{"compound": "As2Se2S", "space_group": "C2/m", "method": "r²SCAN+rVV10", "theoretical band gap [eV]": 0.8, "observed": "As2Se2S (amorphous): optical gap = 1.94 eV"}
{"compound": "Sc3P", "space_group": "Pnma", "method": "DFT-r2SCAN", "theoretical band gap [eV]": 0.0}
{"compound": "Sr3P3N7", "space_group": "P2/c", "method": "DFT-r2SCAN", "theoretical band gap [eV]": 3.7}
{"compound": "pyrochlore Er2Mn2O7", "method": "r²SCAN+U", "remark": "4f levels left out", "theoretical band gap [eV]": 1.7}
{"compound": "Al7C3N3", "space_group": "P6_3mc", "method": "DFT-r2SCAN", "theoretical band gap [eV]": 0.0}
{"compound": "MgAs2O6", "space_group": "P-31m", "method": "DFT-r2SCAN", "theoretical band gap [eV]": 4.0}
{"compound": "Ta2AlC MAX phase", "space_group": "P6_3/mmc", "method": "DFT-r2SCAN", "theoretical band gap [eV]": 0.0, "observed": "band gap = 0 eV (211 MAX phase, a metal, no gap)"}
{"compound": "elpasolite-type Rb2NaAlF6", "method": "DFT-r2SCAN", "theoretical band gap [eV]": 8.2}
{"compound": "chalcopyrite LiInSe2", "method": "r²SCAN+rVV10", "theoretical band gap [eV]": 2.1, "observed": "LiInSe2 (orthorhombic, Pna21): band gap = 2.86 eV (direct)"}
{"compound": "demicheleite-(Cl) (BiSCl)", "method": "r²SCAN+rVV10", "theoretical band gap [eV]": 2.1, "observed": "band gap = 1.89 eV (experimental value quoted from Springer Materials)"}
{"compound": "MnCl2·2H2O", "space_group": "C2/m", "method": "r²SCAN+U+rVV10", "theoretical band gap [eV]": 4.5}
{"compound": "Ba3Sc2O5F2", "space_group": "I4/mmm", "method": "DFT-r2SCAN", "theoretical band gap [eV]": 4.5}